Computed values

HSE06@PBE gives Ga2BAl3As6 (No. 157) a theoretical energy gap of 1.39 eV.

rev-vdW-DF2 predicts that an atomically thin sheet of α-germanium monoselenide (1 layer) has an average nearest-neighbor distance ⟨dNN⟩ of 2.539 angstrom, a vertical distance between the top and bottom atoms of 2.604 angstrom, an a of 3.958 angstrom and a lattice parameter b of 4.231 angstrom.

HSE06@PBE predicts that rocksalt zinc(II) oxide (No. 225) has a theoretical energy gap of 2.74 eV. In the lab, ZnO (P63mc) shows a band gap of 3.2 eV (300 K).

HSE06@PBE gives Na(K) in potassium tetrachloropalladate (No. 123) (1 in 8) (remark: doubtful) a theoretical largest energy gap near the Fermi level of 2.938 eV. When undoped K2PdCl4 (P4/mmm) is measured, the optical gap is 1.83 eV (single crystal, 8 K, optical absorption).

HSE06 gives a (11-20) slab of Al5P2As3 (No. 160) (4.0 Å film) a theoretical Eg (direct) of 2.919 eV.

r2SCAN gives the (001) surface of NbPS (Immm) (12.0 Å film) an E_vac − EF of 5.16 eV.

PBE+D3(BJ) gives WMo3S2Se6 (No. 8) an a of 25.85 angstrom, a lattice parameter b of 3.245 angstrom and a lattice parameter c of 5.618 angstrom.

PBEsol gives a neutral Te interstitial in wurtzite CdTe (P63mc) (36-atom cell, Cd-rich) a ΔEf of 2.36 eV.

MACE-MPA-0 (machine-learned potential) gives GeSiN2O (No. 4) a V/N of 13.2 Å³/atom.

PBEsol gives a (010) slab of monoclinic hafnia (No. 14) (7.8 Å film) an average nearest-neighbor distance ⟨dNN⟩ of 2.008 angstrom, a film thickness t from the outermost nuclear positions of 6.742 angstrom and a closest atom–atom distance of 1.913 angstrom.

MACE-MPA-0+D3(BJ) (machine-learned potential) gives TiGeN2O (No. 9) a bulk elastic modulus of 38 GPa.

PBE predicts that a neutral Al-on-P antisite (site 6 of 10) in Al2In2GaP5 (Pm) (40-atom cell) (remark: doubtful) has a net spin magnetic moment per cell of 0.392 μ_B and a highest spin magnetic moment among all atomic sites of 0.042 μ_B.

PBE+D3(BJ) predicts that pyrochlore indium germanate (remark: doubtful: it includes the strain energy of another functional's geometry) has an enthalpy of formation of -1.69 eV per atom.

r2SCAN gives P substituting for C in HfZrCN (R3m) (1 in 7) a substitution energy E_sub of 1.38 eV.

PBE gives F(O) in Cu2OSe (No. 115) (12.5% F) an a of 3.259 angstrom, a lattice parameter c of 5.936 angstrom, an average distance from the dopant site to its 4 nearest neighbors of 2.195 angstrom and a relative change in mean atomic volume of 1.244 %.

BLYP predicts that a (0001) slab of Ru3Ga (No. 194) (8.7 Å film) has a magnetization M of 0.08 μB/atom.

PET-MAD-S 1.6 (machine-learned potential) gives Sc3In2N5 (No. 139) a c44 of 138.4 GPa, a ν_VRH of 0.225, a polycrystalline longitudinal sound velocity of 7.711 km/s, a vt (polycrystal) of 4.596 km/s and a θD from elastic constants of 664.4 K.

PBE gives In3PSb2 (No. 156) an electronic density of states near the Fermi level (within about 0.2 eV) of 0.061 states/eV per atom.

PBE predicts that Ta(Sc) in C15 ScNi2 (1 in 8) has a substitution energy E_sub of 1.13 eV.

r2SCAN gives Hf substituting for Sn (site 1 of 2) in Sn2Si3GeN8 (Pm) (1 in 4) a theoretical largest energy gap near the Fermi level of 2.558 eV and a theoretical E_LUMO − E_HOMO of 2.558 eV.

PBEsol gives a (010) slab of cotunnite-type lead(II) fluoride (7.7 Å film) an E_vac − E_VBM of 6.64 eV.

LDA predicts that neutral Al(Ga) (site 1 of 3) in GaAlSb2 (No. 8) (36-atom cell) has a theoretical largest energy gap near the Fermi level of 0.304 eV and a theoretical E_LUMO − E_HOMO of 0.304 eV.

PBEsol gives Bi(Sn) (site 4 of 4) in Sn4GeSeTe4 (No. 8) (1 in 12) an a of 7.501 angstrom, a lattice parameter b of 4.279 angstrom, a lattice parameter c of 18.29 angstrom, an average distance from the dopant site to its 6 nearest neighbors of 3.155 angstrom and a relative change in mean atomic volume of 0.079 %.

PBEsol predicts that a (11-20) slab of MgZnO2 (No. 156) (9.8 Å film) has a theoretical energy gap of 2.05 eV. Measurements on Mg0.5Zn0.5O (alloy) find a band gap of 4.5 eV (film, metastable solid solution).

vdW-DF2 gives epsilon-InSe (P-6m2) a theoretical energy gap of 0.20 eV. Experimentally, it has a band gap of 1.31 eV (4 K, near-band-edge photoluminescence peak).

PET-OMat-S+D3(BJ) (machine-learned potential) gives an atomically thin sheet of SnPtS4 (No. 10) (2 layers) an energy of cleavage of 0.44 J m-2.

HSE06@PBE gives the (110) surface of InGa2P3 (Cmc21) (3.9 Å film) a theoretical Eg (direct) of 2.976 eV.

PBE predicts that CsAuO (No. 63) (remark: doubtful: it includes the strain energy of another functional's geometry) has an enthalpy of formation of -0.82 eV per atom.

PET-MAD-S 1.6 (machine-learned potential) gives NbRu3Al2 (No. 164) an isotropic shear modulus μ (Hill approximation) of 120.6 GPa, a Hill Young's modulus EH of 303.9 GPa, a c11 of 367.8 GPa, a c12 of 125.6 GPa, a c13 of 141.9 GPa and a c33 of 343.5 GPa.

PBEsol predicts that a (110) slab of gallium(III) arsenide (10.2 Å film) has a theoretical energy gap of 0.88 eV. Measurements on bulk GaAs (cubic, F-43m) find a band gap of 1.4 eV (298 K).

HSE06@PBE predicts that a (10-10) slab of Li3Al2GaO6 (No. 157) (13.9 Å film) has a theoretical Eg (direct) of 3.469 eV.

MACE-MPA-0 (machine-learned potential) predicts that La substituting for Y in YScCo4B4 (P4/mmm) (1 in 4) has a substitution energy E_sub of 0.88 eV.